Simulation summary

Compound & Space group & Case & Method & Result & observed \\
\hline
GeTe2 & I-42d & neutral V_Te & r²SCAN+rVV10 & vacancy-induced change in total magnetic moment 0.00 μ_B & - \\
PtAu2 & P-3m1 & - & r²SCAN+rVV10 & enthalpy of formation 0.01 eV atom⁻¹ & - \\
Ag2GaAlO4 & P-3m1 & - & an optimally tuned hybrid with spin-orbit coupling & calculated electronic band gap 3.16 eV & - \\
Sn2O3 & P21/c & H_i & r²SCAN+rVV10, against HSE06's band edges & donor depth below Ec 0.56 eV; acceptor level above the VBM 2.00 eV; ionisation energy of the defect's deepest level with respect to the closer band edge 0.56 eV; H⁺ interstitial formation energy at the valence band edge -0.29 eV & - \\
In8Al23BiP32 & P-42m & carriers: holes & DFT-HSE06 & minimum effective mass of holes over all directions at the HSE06 level 0.85 m₀; HSE06 hole effective mass along the heaviest direction 1.84 m₀; assured hole density-of-states effective mass (HSE06) 1.25 m₀; hole Fermi surface complexity factor (HSE06) 1.4; assured Nv*K* for holes (HSE06) 1.1; minimum vertical separation between the two highest valence bands near the VBM (HSE06) 1.19 eV & - \\
Ga2SnTe & I-42d & - & DFT-HSE06 & calculated min. direct gap 0.70 eV & - \\
hcp Sc & P63/mmc & (0001)-oriented surface & RPBE & RPBE adsorption energy of H -0.98 eV; RPBE Ead(OH) -2.43 eV; relative adsorption energy Ead(H) − Ead(OH) at the RPBE level 1.45 eV & - \\
MnPd5 & P-62m & (0001)-oriented surface & DFT-r2SCAN & r2SCAN-calculated hydrogen adsorption energy ΔE_H -0.63 eV; r2SCAN-calculated sulfur adsorption energy ΔE_S -1.547 eV; hydrogen adsorption energy minus sulfur adsorption energy with the r2SCAN meta-GGA functional 0.92 eV & - \\
Ni6AlGe & P4/mmm & (111) surface & DFT-r2SCAN & specific surface energy 2.20 J m-2 & - \\
W2B & I4/mcm & (1 0 3)-oriented surface & DFT-r2SCAN & work function 4.67 eV & - \\
Ca2CuO3 & Immm & - & DFT-r2SCAN & atomic volume 12.4 Å³/atom & volume = 12.56 Å³/atom (diffraction) \\
ordered Mg0.8Cd0.2S & I-4m2 & - & DFT-r2SCAN & enthalpy of formation -1.48 eV atom⁻¹ & - \\
Mg4CuIn3 & P4/mmm & (1 0 4)-oriented surface & DFT-r2SCAN & work function 3.86 eV & - \\
Fe5B6 & Cmmm & (1 3 1)-oriented surface & RPBE & RPBE adsorption energy of H -0.35 eV; RPBE Ead(CH3) 0.43 eV; relative adsorption energy Ead(H) − Ead(CH3) at the RPBE level -0.78 eV & - \\
ordered MnGa0.5Al0.5 & Pmmm & - & DFT-r2SCAN & enthalpy of formation -0.28 eV atom⁻¹ & - \\
CaBeO2 & I-42d & - & DFT-r2SCAN & modulus of rigidity (G) 57 GPa; E-modulus 149 GPa & - \\